Computed values

Tl$_2$AlH$_5$ (P4/mmm) by HSE06 => mean electron mass 0.25 m_e
MnHfF$_6$ (R$\bar{3}$) by AM05 => energy of formation -3.24 eV/atom
Sr7CaP4 (R3m) by PBEsol => density of states within about 0.4 eV of the Fermi level 0.534 states/eV per atom
Sn$_3$CSi$_6$ (Cm) by PBEsol => longitudinal speed of sound in a polycrystal 5.984 km/s, transverse speed of sound in a polycrystal 3.466 km/s, elastic Debye temperature 411.7 K
CaBiO2I (I4mm) by r2SCAN => median energy of the optical transitions 6.437 eV
MgY$_2$Co$_2$ (Immm), 1.5 GPa by HSE06 => density of states within about 0.2 eV of the Fermi level 0.352 states/eV per atom
Mn2Co3Al (Cmmm), +2.25% biaxial strain in the (100) plane by r2SCAN => volume 11.8 Å³/atom
chalcopyrite CdGeAs$_2$ by SevenNet-0 (machine-learned potential) => volume 26.4 Å³/atom
CaAgGa$_2$Si (Imm2) by HSE06 => density of states within about 0.2 eV of the Fermi level 0.175 states/eV per atom
Mo$_2$GaC (R3m) by PBEsol => energy of formation -0.19 eV/atom
Cu$_3$BiS$_4$ (P$\bar{4}$3m) by LDA => lowest optical phonon at the zone centre (negative if imaginary) 50.27 cm⁻¹
NaAcTe2 (P63/mmc) by PBEsol => hole mass (harmonic mean over directions) 0.512 m_e, shear modulus (Hill average) 9.24 GPa, Young's modulus (Hill average) 24.90 GPa, elastic constant C11 50.81 GPa, elastic constant C12 17.33 GPa
ordered K$_{1.5}$Na$_{0.5}$S (P$\bar{4}$m2) by SevenNet-0 (machine-learned potential) => volume 32.0 Å³/atom
CdSnSe$_2$ (P4/mmm) by WC => lowest optical phonon at the zone centre (negative if imaginary) 45.96 cm⁻¹
Ag3Au2Zn (P4/mmm) by HSE06 => density of states within about 0.2 eV of the Fermi level 0.248 states/eV per atom
InGaSTe (P-3m1), -1% biaxial strain in the (0001) plane by HSEsol => theoretical band gap 0.38 eV
TiAu$_2$ (P4/nmm) by PBEsol => energy of formation -0.32 eV/atom
Ba$_2$TaO$_4$ (I4/mmm), 4 GPa by SevenNet-0 (machine-learned potential) => volume 16.0 Å³/atom
WMo$_2$S$_5$Te (P3m1), ε$_{biax}$ = +1% in the (0001) plane by GFN1-xTB (tight binding) (remark: doubtful: it relaxed to a cell whose proportions differ from the given one's by over 8%) => lowest optical phonon at the zone centre (negative if imaginary) 20.30 cm⁻¹
cubic Mg$_2$Si, ε_[001] = -1.2%, uniaxial by r2SCAN (remark: without LO-TO splitting) => top optical phonon 289 cm-1; vs measured: unstrained Mg2Si (Fm-3m): highest zone-centre phonon 267 cm⁻¹ (at 300 K)
fluorite-type PtSn$_2$ (Fm$\bar{3}$m) by HSE12s+SOC => theoretical band gap 0.00 eV
stannite-type Cu$_2$HgGeTe$_4$ by PBEsol => elastic constant C44 29.65 GPa, Poisson's ratio (Hill average) 0.326, longitudinal speed of sound in a polycrystal 3.489 km/s, transverse speed of sound in a polycrystal 1.774 km/s, elastic Debye temperature 194.9 K
ScInS$_3$ (P2$_1$/m), uniaxial ε_[010] = +1.5%, ε$_⊥$ = 0 by rVV10 => lowest optical phonon at the zone centre (negative if imaginary) 28.42 cm⁻¹
orthorhombic perovskite YGaO$_3$ by PBEsol => elastic Debye temperature 559.6 K
ScNi$_2$Si$_2$ (I4/mmm) by HSE06 (remark: without LO-TO splitting) => top optical phonon 452 cm-1
Pb2Zn2STe2Se (Pm) by r2SCAN => mean electron mass 0.26 m_e
MgHg3SeTe3 (R3m), on the lattice of MgCd3SeTe3 by HSEsol => theoretical band gap 0.33 eV
BaHgO$_2$ (P6$_3$/mmc) by r²SCAN+D3(BJ)-ATM => volume 23.6 Å³/atom; vs measured: BaHgO2 (P6322): volume 20.59 Å³/atom (diffraction)
CuNiSn (P4$_2$/mmc) by PET-OMat-S (machine-learned potential) (remark: without LO-TO splitting) => top optical phonon 268 cm-1
Rb2SrMgBi2 (P-4m2) by mBJ => theoretical smallest direct gap 1.286 eV
triclinic RbLi2BiBr3Cl3 (P1), +0.5% biaxial strain parallel to (100) by PBEsol => static permittivity 9.2
Mg$_6$IrRh$_2$Cu$_3$ (C2/m) by r²SCAN+SOC => volume 14.8 Å³/atom